Calculations on BeZnSeTe [No. 25] with hybrid DFT (HSE06) yield a calculated smallest direct gap of 2.251 eV.
Calculations on intermetallic Fe2CoNi [No. 99] (uniaxial strain ∥ [100]: -0.75%) with DFT (PBEsol) yield a density of states within about 0.4 eV of the Fermi energy of 1.099 states/eV per atom, a spin polarization P close to the Fermi level of -24.38 %, a maximum site-projected spin moment of 2.550 Bohr magnetons and a tension-positive uniaxial stress of -1.381 GPa.
With DFT (PBE), we obtain for a freestanding sheet of Bi3SbS3Te3 (in-plane strain: +1%, biaxial) (remark: doubtful) an ionization potential (IP) of 5.73 eV.
With RPBE, we obtain for intermetallic Fe3Co4Pt [No. 139] a magnetic moment per atom of 1.88 μ_B/atom.
With WC, we obtain for TaWB4 (tantalum tungsten boride) [No. 187] a calculated band gap E_g of 0.00 eV.
When GeTe (Fm-3m) is measured, the volume is 27.16 Å³/atom (diffraction). Calculations on α-GeTe [R3m] with DFT (PBE) yield an average volume per atom of 27.9 A^3/atom.
With DFT (PBEsol), we obtain for ordered Sn0.875Si0.125 [No. 8] an average volume per atom of 32.7 A^3/atom.
Calculations on HfZr2O6 (hafnium zirconium oxide) [No. 71] (at a pressure of 2.5 GPa) with DFT-LDA yield a calculated band gap E_g of 3.41 eV.
With WC, we obtain for Hf2TiMoSi2 (hafnium titanium molybdenum silicide) [No. 11] a calculated band gap E_g of 0.00 eV.
In experiments on Rh (Fm-3m), the C44 is 184 GPa (fcc, 300 K), the Poisson's ratio is 0.27, the longitudinal speed of sound is 6190 m/s, or 6.19 km/s (fcc, 293 K), the transverse speed of sound is 3465 m/s (polycrystal, 293 K) and the Debye temperature is 480 K (fcc). Calculations on rhodium metal [No. 225] with DFT (PBE) yield a C44 of 181.7 GPa, a Poisson's ratio (Voigt–Reuss–Hill average) of 0.252, an isotropic aggregate V_P of 6.138 km/s, a shear sound speed (polycrystalline) of 3.536 km/s and a θ_D from the mean sound velocity of 483.4 K.
With DFT-LDA, we obtain for rutile vanadium dioxide [No. 136] a density of states within about 0.2 eV of the Fermi energy of 0.692 states/eV per atom, a spin polarization P close to the Fermi level of 39.87 % and a maximum site-projected spin moment of 0.727 Bohr magnetons.
Calculations on Au3Cu3Sb2 [Pmm2] with DFT (PBE) yield a density of states within about 0.2 eV of the Fermi energy of 0.337 states/eV per atom.